Calculated properties

At the rev-vdW-DF2 level, hexagonal WReS₄ (No. 187) (under 1.5 GPa) shows a lattice parameter along the a axis of 3.148 Å, a unit cell dimension c of 12.04 Å, a D_calc of 8.008 g/cm^3, an average nearest-neighbor distance of 2.408 Å, a shortest bond length from W to its first coordination sphere of 2.412 Å and a distance from W to its farthest first-shell neighbor of 2.412 Å. At the DFT-PBEsol level, alpha-BiB₃O₆ (uniaxial strain ε = -0.8% along [001]) shows a lattice parameter along the a axis of 7.039 Å, a unit cell dimension c of 6.512 Å, a D_calc of 4.878 g/cm^3, an average nearest-neighbor distance of 1.451 Å, a shortest bond length from Bi to its first coordination sphere of 2.132 Å and a distance from Bi to its farthest first-shell neighbor of 2.595 Å. In the lab, BiB3O6 (C2) shows a = 7.12, b = 4.995, c = 6.508 Å (four-circle X-ray diffraction, on the paper's own axes). In the lab, unstrained BiB3O6 (C2) shows a density of 5.01 g/cm³. According to DFT-PBE, a sheet of SnGeRhVTe6 has a lattice parameter along the a axis of 6.981 Å, an average nearest-neighbor distance of 2.669 Å, a vertical distance between the top and bottom atoms of 3.379 Å, a shortest bond length from Te to its first coordination sphere of 2.637 Å and a distance from Te to its farthest first-shell neighbor of 2.818 Å. At the DFT-PBEsol level, monoclinic ordered W₀.₈Mo₀.₂ (No. 12) (+2.4% equibiaxial strain in (100)) shows a lattice parameter along the a axis of 12.75 Å, a length of lattice vector b of 4.556 Å, a unit cell dimension c of 2.802 Å, a D_calc of 17.14 g/cm^3, an average nearest-neighbor distance of 2.687 Å and a shortest bond length from Mo to its first coordination sphere of 2.686 Å. At the PBE+U level, triclinic CaNi₂Cr₂O₈ (No. 1) shows a lattice parameter along the a axis of 4.993 Å, a length of lattice vector b of 5.032 Å and a unit cell dimension c of 7.490 Å. According to PBE+D3(BJ), trigonal WMoS₂Se₂ (No. 156) (+1.5% equibiaxial strain in (0001)) has a lattice parameter along the a axis of 3.262 Å, a unit cell dimension c of 12.34 Å, a D_calc of 7.330 g/cm^3, an average nearest-neighbor distance of 2.458 Å, a shortest bond length from Se to its first coordination sphere of 2.534 Å and a distance from Se to its farthest first-shell neighbor of 2.541 Å. According to DFT-PBE, GeSi5N8 (Pm) (-2.4% biaxial strain in the (001) plane) has a lattice parameter along the a axis of 7.530 Å, a length of lattice vector b of 2.884 Å, a unit cell dimension c of 7.800 Å, a D_calc of 3.637 g/cm^3, an average nearest-neighbor distance of 1.734 Å and a shortest bond length from Ge to its first coordination sphere of 1.799 Å. According to DFT-PBE, HfSiC2 (P63mc) (at 6 GPa) has a lattice parameter along the a axis of 3.266 Å, a unit cell dimension c of 11.09 Å, a D_calc of 7.476 g/cm^3, an average nearest-neighbor distance of 1.956 Å and a mean Hf-site bond distance (CN = 4) of 2.117 Å. At the DFT-PBEsol level, orthorhombic HfTiGe₂Si₂ (No. 22) shows a lattice parameter along the a axis of 4.983 Å, a length of lattice vector b of 8.514 Å, a unit cell dimension c of 8.829 Å, a D_calc of 7.585 g/cm^3, an average nearest-neighbor distance of 2.623 Å and a shortest bond length from Ge to its first coordination sphere of 2.613 Å. According to DFT-PBEsol, orthorhombic ordered GdGe₀.₅Si₀.₅ (No. 38) (+1.6% equibiaxial strain in (001)) has a lattice parameter along the a axis of 3.945 Å, a length of lattice vector b of 4.339 Å, a unit cell dimension c of 10.57 Å, a D_calc of 7.618 g/cm^3, an average nearest-neighbor distance of 2.781 Å and a shortest bond length from Si to its first coordination sphere of 2.584 Å. According to DFT (r2SCAN), hexagonal Au₂In (No. 194) (under 15 GPa) has a lattice parameter along the a axis of 4.634 Å, a unit cell dimension c of 5.586 Å, a D_calc of 16.27 g/cm^3, an average nearest-neighbor distance of 2.715 Å, a shortest bond length from In to its first coordination sphere of 2.675 Å and a distance from In to its farthest first-shell neighbor of 3.018 Å. According to DFT-PBEsol, monoclinic CoNiAl₂ (No. 10) (-1.5% equibiaxial strain in (010)) has a lattice parameter along the a axis of 4.104 Å, a length of lattice vector b of 2.732 Å, a unit cell dimension c of 4.589 Å, a D_calc of 5.970 g/cm^3, an average nearest-neighbor distance of 2.442 Å and a shortest bond length from Al to its first coordination sphere of 2.442 Å. At the DFT-PBEsol level, monoclinic ZrTiCo₂Si₄ (No. 6) shows a lattice parameter along the a axis of 5.005 Å, a length of lattice vector b of 3.756 Å, a unit cell dimension c of 5.651 Å, a D_calc of 5.773 g/cm^3, an average nearest-neighbor distance of 2.398 Å and a lattice parameter β (conventional cell) of 90.90 degrees. At the DFT-PBEsol level, trigonal InB₂N₃ (No. 156) shows a lattice parameter along the a axis of 2.847 Å, a unit cell dimension c of 14.80 Å, a D_calc of 5.707 g/cm^3, an average nearest-neighbor distance of 1.623 Å, a shortest bond length from B to its first coordination sphere of 1.465 Å and a distance from B to its farthest first-shell neighbor of 1.721 Å. According to DFT-PBE, orthorhombic ScVGe₄ (No. 22) has a lattice parameter along the a axis of 5.097 Å, a length of lattice vector b of 8.728 Å, a unit cell dimension c of 8.929 Å, a D_calc of 6.462 g/cm^3, an average nearest-neighbor distance of 2.670 Å and a shortest bond length from V to its first coordination sphere of 2.675 Å. At the DFT-PBEsol level, orthorhombic AuNiSe₂ (No. 38) (under 3 GPa) shows a lattice parameter along the a axis of 16.87 Å, a length of lattice vector b of 3.761 Å, a unit cell dimension c of 7.505 Å, a D_calc of 8.652 g/cm^3, an average nearest-neighbor distance of 2.366 Å and a shortest bond length from Se to its first coordination sphere of 2.300 Å. According to DFT (r2SCAN), monoclinic ZrTaNb₄N₆ (No. 12) (-1% equibiaxial strain in (100)) has a lattice parameter along the a axis of 16.44 Å, a length of lattice vector b of 3.100 Å, a unit cell dimension c of 5.381 Å, a D_calc of 9.264 g/cm^3, an average nearest-neighbor distance of 2.190 Å and a shortest bond length from Zr to its first coordination sphere of 2.168 Å. At the DFT (r2SCAN) level, TaNO (C2/m) (-1.6% biaxial strain in the (001) plane) shows a lattice parameter along the a axis of 12.88 Å, a length of lattice vector b of 3.802 Å, a unit cell dimension c of 6.787 Å, a D_calc of 8.832 g/cm^3, an average nearest-neighbor distance of 1.933 Å and a shortest bond length from O to its first coordination sphere of 1.910 Å. In the lab, TaNO (C2/m) shows a = 12.931, b = 3.874, c = 6.698 Å (powder X-ray diffraction, on the paper's own axes). At the PBE+D3(BJ) level, hexagonal WS₂ (No. 194) (-2.4% equibiaxial strain in (0001)) shows a lattice parameter along the a axis of 3.077 Å, a unit cell dimension c of 12.22 Å, a D_calc of 8.215 g/cm^3, an average nearest-neighbor distance of 2.393 Å, a shortest bond length from S to its first coordination sphere of 2.393 Å and a distance from S to its farthest first-shell neighbor of 2.393 Å. When unstrained WS2 (hexagonal 2H, P63/mmc) is measured, a = 3.153, c = 12.343 Å (powder, 300 K, X-ray PDF refinement). When unstrained WS2 (hexagonal, P63/mmc) is measured, the density is 7.5 g/cm³ (298 K). At the DFT-PBE level, Cr4GaAlC2 (P-6m2) (+0.5% biaxial strain in the (0001) plane) shows a lattice parameter along the a axis of 2.867 Å, a unit cell dimension c of 12.57 Å, a D_calc of 6.098 g/cm^3, an average nearest-neighbor distance of 2.139 Å, a shortest bond length from Al to its first coordination sphere of 2.673 Å and a distance from Al to its farthest first-shell neighbor of 2.867 Å. At the DFT-PBEsol level, an ultrathin sheet of ordered Mg₀.₅Cd₀.₅Cl₂ (uniaxial ΔL/L_0 = +1% along the in-plane direction orthogonal to a shortest lattice vector) shows a lattice parameter along the a axis of 6.410 Å, a length of lattice vector b of 7.530 Å, an average nearest-neighbor distance of 2.529 Å, a vertical distance between the top and bottom atoms of 2.827 Å, a shortest bond length from Cd to its first coordination sphere of 2.612 Å and a distance from Cd to its farthest first-shell neighbor of 2.636 Å. At the DFT-PBE level, trigonal TaNbN (No. 156) shows a lattice parameter along the a axis of 3.123 Å, a unit cell dimension c of 4.861 Å, a D_calc of 11.64 g/cm^3 and an average nearest-neighbor distance of 2.172 Å. According to DFT-PBEsol, rhombohedral Cd₃ZnS₂Se₂ (No. 160) (+1.5% equibiaxial strain in (112̄0)) has a lattice parameter along the a axis of 4.148 Å, a unit cell dimension c of 41.49 Å, a D_calc of 5.111 g/cm^3, an average nearest-neighbor distance of 2.500 Å, a shortest bond length from Se to its first coordination sphere of 2.609 Å and a distance from Se to its farthest first-shell neighbor of 2.643 Å. According to PBE+D3(BJ), In3TeSeS (Cm) has a lattice parameter along the a axis of 20.45 Å, a length of lattice vector b of 4.080 Å, a unit cell dimension c of 9.865 Å, a D_calc of 5.258 g/cm^3, an average nearest-neighbor distance of 2.645 Å and a lattice parameter β (conventional cell) of 116.5 degrees. At the DFT-PBEsol level, monoclinic GeSi₂N₄ (No. 6) (-1% equibiaxial strain in (100)) shows a lattice parameter along the a axis of 7.787 Å, a length of lattice vector b of 2.940 Å, a unit cell dimension c of 7.692 Å, a D_calc of 4.000 g/cm^3, an average nearest-neighbor distance of 1.749 Å and a shortest bond length from N to its first coordination sphere of 1.716 Å. According to DFT-PBEsol, cubic Sn (No. 221) has a lattice parameter along the a axis of 3.034 Å. According to DFT-PBE, monoclinic H₂PbRu₂As₂O₁₀ (No. 12) (remark: not the ground state) has a lattice parameter along the a axis of 9.400 Å, a length of lattice vector b of 6.492 Å, a unit cell dimension c of 7.632 Å, a D_calc of 5.722 g/cm^3, an average nearest-neighbor distance of 1.650 Å and a lattice parameter β (conventional cell) of 116.0 degrees. According to DFT (r2SCAN), orthorhombic LiHS (No. 54) has a lattice parameter along the a axis of 12.17 Å, a length of lattice vector b of 3.918 Å, a unit cell dimension c of 7.835 Å, a D_calc of 1.423 g/cm^3, an average nearest-neighbor distance of 1.718 Å and a d_min(Li–any atom) of 2.470 Å. Measurements on LiHS (P42/mmc) find a density of 1.38 g/cm³. At the DFT (r2SCAN) level, monoclinic TaNbO₅ (No. 10) (remark: doubtful) shows a lattice parameter along the a axis of 5.607 Å, a unit cell dimension c of 12.10 Å and a shortest bond length from O to its first coordination sphere of 1.803 Å. According to DFT-PBE, orthorhombic CrCo₂BSb (No. 63) has a lattice parameter along the a axis of 3.065 Å, a length of lattice vector b of 10.04 Å and a unit cell dimension c of 8.187 Å. At the DFT-PBEsol level, orthorhombic ordered Si₁.₅Ge₀.₅C (No. 44) (uniaxial strain ε = +0.8% along [100]) shows a lattice parameter along the a axis of 3.230 Å, a length of lattice vector b of 10.12 Å, a unit cell dimension c of 4.808 Å, a D_calc of 3.824 g/cm^3, an average nearest-neighbor distance of 1.984 Å and a shortest bond length from C to its first coordination sphere of 1.913 Å. At the DFT-PBEsol level, YBiV2O8 (I-4m2) (-1.5% biaxial strain in the (110) plane) shows a lattice parameter along the a axis of 7.234 Å, a unit cell dimension c of 6.233 Å, a D_calc of 5.378 g/cm^3, an average nearest-neighbor distance of 1.816 Å, a shortest bond length from V to its first coordination sphere of 1.708 Å and a distance from V to its farthest first-shell neighbor of 1.714 Å.